Computed values

Task: estimate the SevenNet-0 (machine-learned potential) result for ScInN2 (C2/m).
Answer: mean atomic volume 12.3 Å³ per atom

Task: estimate the PBE+D3(BJ) result for Cl (Cmce) (at 2 GPa).
Answer: mean atomic volume 24.7 Å³ per atom
Measurements on Cl (Cmce) at ambient pressure find a volume of 28.35 Å³/atom (100 K, diffraction).

Q: What does r2SCAN give for Sr3HfTi2O9 (P4/mmm, tetragonal) (under 8 GPa)?
A: The mean atomic volume is 12.2 Å³ per atom.

Task: estimate the SevenNet-0 (machine-learned potential) result for Ba3ZrSn2O9 (Cmmm, orthorhombic) (-1.5% (001) biaxial strain).
Answer: mean atomic volume 14.6 Å³ per atom

Task: estimate the PET-OMAD-S (machine-learned potential) result for monoclinic CsHSO4 (-1.5% (100) biaxial strain).
Answer: mean atomic volume 16.1 Å³ per atom
As measured, unstrained CsHSO4 (P21/c) has a volume of 16.35 Å³/atom (diffraction).

Q: What does r2SCAN give for Ag (Im-3m, cubic)?
A: The mean atomic volume is 17.5 Å³ per atom.
Experimentally, Ag (Fm-3m) has a volume of 17.05 Å³/atom (293 K, diffraction).

Q: What does PBEsol give for TlKMnF4 (I4mm, tetragonal)?
A: The mean atomic volume is 16.8 Å³ per atom.

Q: What does PET-OMat-S (machine-learned potential) give for W2MoSi6 (C222, orthorhombic) (+2% (001) biaxial strain)?
A: The mean atomic volume is 13.9 Å³ per atom.

Q: What does PBEsol give for cubic perovskite RbZnF3 (Pm-3m, cubic) (+2% (110) biaxial strain)?
A: The mean atomic volume is 14.2 Å³ per atom.
In experiments on unstrained RbZnF3 (P63/mmc), the volume is 14.50 Å³/atom (diffraction).

Q: What does WC give for ZrCrN2 (P-6m2, hexagonal) (remark: not the ground state)?
A: The mean atomic volume is 12.5 Å³ per atom.

Q: What does r2SCAN give for Sb3Te4 (P63/m)?
A: The mean atomic volume is 34.7 Å³ per atom.

Task: estimate the PBE result for VWO5 (Pmma, orthorhombic).
Answer: mean atomic volume 11.3 Å³ per atom

Task: estimate the LDA result for SnO2 (P42/nmc).
Answer: mean atomic volume 11.2 Å³ per atom
When SnO2 (P42/mnm) is measured, the volume is 11.92 Å³/atom (diffraction).

Q: What does MACE-MPA-0 (machine-learned potential) give for NiPb3P4 (I-42m) (+1% biaxial strain in the (100) plane)?
A: The mean atomic volume is 26.1 Å³ per atom.

Q: What does GFN1-xTB (tight binding) give for SnSi3C4 (Amm2, orthorhombic) (uniaxially strained by +4.5% along [001])?
A: The mean atomic volume is 11.9 Å³ per atom.

Task: estimate the AM05 result for MoSiAs (P4/nmm, tetragonal).
Answer: mean atomic volume 15.2 Å³ per atom